Computed values

- C (carbon) (R3̄m), +1% axial strain in the [11̄00] direction: GFN1-xTB (tight binding) volume 8.8 Å³ per atom [experiment: unstrained C (Fd-3m): volume = 5.67 Å³/atom (diffraction)]
- klockmannite copper(II) selenide (P6₃/mmc): LDA volume 18.8 Å³ per atom [experiment: volume = 19.31 Å³/atom (diffraction)]
- Li₃PS₄ (lithium thiophosphate) (I4̄2m): r²SCAN volume 19.5 Å³ per atom
- AgPAsI (Pmm2): PBEsol volume 22.9 Å³ per atom
- ZrSiO₄ (zirconium silicate) (I4̄m2): PET-MAD-S 1.6+D3(BJ) (machine-learned potential) volume 11.3 Å³ per atom [experiment: ZrSiO4 (I41/amd): volume = 10.99 Å³/atom (diffraction)]
- MnP-type nickel monosilicide: PET-OMat-S (machine-learned potential) volume 12.1 Å³ per atom [experiment: volume = 12.10 Å³/atom (diffraction)]
- 8H-silicon carbide: LDA volume 10.1 Å³ per atom [experiment: volume = 10.34 Å³/atom (8-layer polytype, diffraction)]
- Cu2WS4 (P-42m), -1.5% biaxial strain in the (001) plane: rev-vdW-DF2 volume 21.4 Å³ per atom
- BC8 silicon: spline MEAM (force field) volume 17.0 Å³ per atom [experiment: volume = 18.26 Å³/atom (diffraction)]
- MnRhPd₄ (Pnma): PBE volume 14.8 Å³ per atom
- ordered Sn₀.₂₅Ge₀.₃₇₅Si₀.₃₇₅ (Pm): LDA volume 23.5 Å³ per atom
- ordered Hf₀.₅Zr₀.₂₅Ti₀.₂₅O₂ (P2): PBE volume 13.7 Å³ per atom